Calculated properties

Within LDA, L10 FeNi (+1.5% uniaxial strain along [001]) (remark: without LO-TO splitting) is found to have a highest zone-center phonon of 303 cm⁻¹.

Within SevenNet-0 (machine-learned potential), Ni₃Sb [Pm-3m] (remark: without LO-TO splitting) is found to have a highest zone-center phonon of 196 cm⁻¹.

Within Stillinger-Weber (force field), HgTe₂Zn [P3m1] (remark: without LO-TO splitting) is found to have a highest zone-center phonon of 266 cm⁻¹.

Within PBEsol, disilicon dinitride oxide [Cmc2₁] (remark: without LO-TO splitting) is found to have a highest zone-center phonon of 1059 cm⁻¹.

ZrSi2N4 [R3m] (+2.4% biaxial strain in the (0001) plane) was studied in PBEsol (remark: without LO-TO splitting), where its highest zone-center phonon equals 921 cm⁻¹.

Within PET-MAD-S 1.6 (machine-learned potential), BrCs₂F [R-3m] (on the lattice of Cs2FCl) (remark: without LO-TO splitting) is found to have a highest zone-center phonon of 166 cm⁻¹.

Within SevenNet-0 (machine-learned potential), praseodymium(III) nitride [Fm-3m] (-0.5% biaxial strain in the (001) plane) (remark: without LO-TO splitting) is found to have a highest zone-center phonon of 181 cm⁻¹.

2H-germanium (-1.6% biaxial strain in the (10-10) plane) was studied in GFN1-xTB (tight binding) (remark: without LO-TO splitting), where its highest zone-center phonon equals 241 cm⁻¹. Experiment gives unstrained Ge (4-layer polytype, P63/mmc) a highest zone-centre phonon of 299 cm⁻¹ (powder, Raman).

Within PET-MAD-S 1.6 (machine-learned potential), GeSbSn₂ [Cm] (remark: without LO-TO splitting) is found to have a highest zone-center phonon of 152 cm⁻¹.

TlGaSeTe [R3m] was studied in PBE+D3(BJ) (remark: without LO-TO splitting), where its highest zone-center phonon equals 229 cm⁻¹.

Within GFN1-xTB (tight binding), Al₂GaInP₄ [P3m1] (remark: without LO-TO splitting) is found to have a highest zone-center phonon of 393 cm⁻¹.

AlB₄Fe₄In [Cmmm] was studied in PET-OMat-S (machine-learned potential) (remark: not the ground state; without LO-TO splitting), where its highest zone-center phonon equals 921 cm⁻¹.

Within PBEsol, BaB6 [Pm-3m] (+3% biaxial strain in the (111) plane, other dimensions held) (remark: doubtful; without LO-TO splitting) is found to have a highest zone-center phonon of 1033 cm⁻¹.

Within PBEsol, scheelite-type yttrium vanadate (remark: without LO-TO splitting) is found to have a highest zone-center phonon of 831 cm⁻¹. When it is measured, the highest zone-centre phonon is 828 cm⁻¹ (Raman scattering).

Within PBE, B6P [R-3m] (+1% uniaxial strain along [0001]) (remark: without LO-TO splitting) is found to have a highest zone-center phonon of 1028 cm⁻¹.

MgO₂Zn [P-4m2] (+1% biaxial strain in the (001) plane) was studied in LDA (remark: without LO-TO splitting), where its highest zone-center phonon equals 561 cm⁻¹.

Within PET-MAD-S 1.6+D3(BJ) (machine-learned potential), C₂SiSn [P3m1] (remark: without LO-TO splitting) is found to have a highest zone-center phonon of 903 cm⁻¹.

Within Tersoff (force field), wurtzite gallium monoarsenide (+3.6% uniaxial strain along [11-20], other dimensions held) (remark: without LO-TO splitting) is found to have a highest zone-center phonon of 334 cm⁻¹. Experiment gives GaAs (P63mc) a highest zone-centre phonon of 267 cm⁻¹ (nanostructure, Raman scattering at room temperature).

IrNi3Si4 [R3] was studied in PET-OMat-S (machine-learned potential) (remark: without LO-TO splitting), where its highest zone-center phonon equals 380 cm⁻¹.

Within MACE-MPA-0 (machine-learned potential), Mg3Zr2O7 [I4/mmm] (remark: without LO-TO splitting) is found to have a highest zone-center phonon of 842 cm⁻¹.

Within PBEsol, Ge7Si [Pmm2] (remark: without LO-TO splitting) is found to have a highest zone-center phonon of 389 cm⁻¹.

Within PBEsol, Cl₄CoLi₂ [Cmmm] (remark: without LO-TO splitting) is found to have a highest zone-center phonon of 345 cm⁻¹.

ScIn3N4 [Pm-3m] (+1.2% uniaxial strain along [111]) was studied in PET-MAD-S 1.6 (machine-learned potential) (remark: without LO-TO splitting), where its highest zone-center phonon equals 497 cm⁻¹.

P-aurous bromide was studied in PBE+D3(BJ) (remark: without LO-TO splitting), where its highest zone-center phonon equals 240 cm⁻¹.

BiCo₂SbZr₂ [R3m] was studied in PET-OMat-S (machine-learned potential) (remark: without LO-TO splitting), where its highest zone-center phonon equals 231 cm⁻¹.

Within PBE, Ga2MoO6 [P42/mnm] (remark: without LO-TO splitting) is found to have a highest zone-center phonon of 794 cm⁻¹.

Within PET-OMAD-S (machine-learned potential), Sc3InBN5 [I4mm] (remark: without LO-TO splitting) is found to have a highest zone-center phonon of 1098 cm⁻¹.

CdS₂Zn [P3m1] (-1% biaxial strain in the (0001) plane) was studied in PBEsol (remark: without LO-TO splitting), where its highest zone-center phonon equals 329 cm⁻¹.

molybdenum monocarbide [F-43m] (on the lattice of TaC) was studied in LDA+SOC (remark: without LO-TO splitting), where its highest zone-center phonon equals 505 cm⁻¹.

beta-gallium mononitride was studied in PW91 (remark: without LO-TO splitting), where its highest zone-center phonon equals 558 cm⁻¹. In the lab, it shows a highest zone-centre phonon of 552 cm⁻¹.

Ge5SiN8 [R-3m] was studied in MACE-MPA-0 (machine-learned potential) (remark: without LO-TO splitting), where its highest zone-center phonon equals 804 cm⁻¹.

O3-type NaCrS2 [R-3m] (-3% biaxial strain in the (0001) plane, other dimensions held) was studied in PBEsol (remark: without LO-TO splitting), where its highest zone-center phonon equals 339 cm⁻¹.